Simulation summary

| Compound | Symmetry | System | experimental value | Method | Result |
|---|---|---|---|---|---|
| WC | Fm-3m | - | WC (P-6m2): volume 10.38 Å³/atom (diffraction) | DFT (LDA) | volume 10.2 Å³/atom |
| MoWSi4 | Cmmm | - | - | PET-MAD-S 1.6 (machine-learned potential) | shear modulus (Hill average) 176.3 GPa; Young's modulus (Hill average) 407.6 GPa |
| plumbous iodide | P63mc | neutral point defect V_I (site 1 of 4), 36-atom cell, Pb-rich | - | PBE+D3(BJ) | formation energy 1.34 eV |
| cadmium dichloride | R-3m | freestanding sheet, 1 layer | - | vdW-DF-cx | electron affinity 3.72 eV |